Calculated properties

## GeAsSe, sheet
PBE+D3(BJ) results
ionisation energy: 5.61 eV

## C2SiZr(10-10) (space group P63mc, No. 186), 14.2 Å slab
r²SCAN results
ionisation energy: 3.08 eV

## Sc2InAlN4 (space group R-3m), (11-20) surface, 7.9 Å film
DFT-LDA results
ionisation energy: 4.03 eV

## HfS2 (space group P63/mmc, No. 194), freestanding sheet, 4-layer
HSE results
ionisation energy: 6.94 eV

## SSeW (space group R3m, No. 160), freestanding sheet, 1 monolayer
PBE+D3(BJ) results
remark: doubtful
ionisation energy: 5.02 eV

## Janus SSeSn (space group P3m1, No. 156), freestanding sheet, 3-layer
DFT-LDA results
remark: doubtful
ionisation energy: 6.78 eV

## ordered InSe0.5S0.5, Sb on the Se site in a sheet, substitution level 1/8
optB86b-vdW results
remark: doubtful
ionisation energy: 5.86 eV

## AlAs2Ga2Sb(0 1 0) (space group Cm, No. 8), 8.4 Å slab
HSE results
ionisation energy: 5.35 eV

## PbSSeSn, freestanding sheet
PW91 results
remark: doubtful
ionisation energy: 3.92 eV

## hexagonal CdSe(10-10), 14.9 Å slab
GGA-PBEsol results
ionisation energy: 5.69 eV
measured: CdSe (P63mc): ionisation energy = 6.62 eV (photoemission)

## CuGaS2 (space group Pmn21), (100) surface, 3.8 Å film
r²SCAN+D3(BJ)-ATM results
ionisation energy: 5.35 eV

## wurtzite AlP(10-10), 16.7 Å slab
GGA-PBEsol results
ionisation energy: 5.69 eV